Simulation summary

Within r2SCAN, Sr2MnZrO6 in R-3 is found to have a computed band gap Eg of 2.47 eV. Within HSE06, As₂NiRbTa in I-4m2, No. 119 is found to have a computed band gap Eg of 0.31 eV. Within r²SCAN+rVV10, AgReS₄ in I222, No. 23 is found to have a shear modulus μ of 11 GPa and a Young's modulus of 29 GPa. LaNi₄Sb₁₂ in Im-3, No. 204 was studied in r2SCAN, where its volume equals 23.5 Å³ per atom. Within r2SCAN, Ga₇Ge₄Mn₉ in P4mm, No. 99 is found to have a net spin moment of 0.21 μ_B/atom. La4MgZn5 in P4/m was studied in PBE, where its volume equals 26.1 Å³ per atom. F₁₂V₅ in C2/m, No. 12 was studied in r²SCAN+U, where its enthalpy of formation equals -3.06 eV/atom. Experiment gives Br2Ti (P-3m1) a density of 4.66 g/cm³ (CdI2 type, X-ray diffraction). Br₂Ti in P-3m1, No. 164 was studied in r²SCANh, where its computed direct band gap equals 2.33 eV and its crystal density equals 4.07 g/cc. Within PBE, F₆SrZr in Fm-3m, No. 225 is found to have a volume of 22.3 Å³ per atom. Within r2SCAN, AlMn₆Si₂V₃ in Immm, No. 71 is found to have an enthalpy of formation of -0.36 eV/atom. B₃S₁₀Tl₃ in P-1, No. 2 was studied in DD-r²SCANH with spin-orbit coupling, where its smallest vertical gap relative to the band gap Eg, both from DD-r2SCANH equals 0.08 eV. In the lab, Cs4Bi2CdCl12 (R-3m) shows an optical gap of 3.33 eV (powder, diffuse reflectance). Within HSE06, Cs4Bi2CdCl12 in R-3m is found to have a computed band gap Eg of 3.86 eV.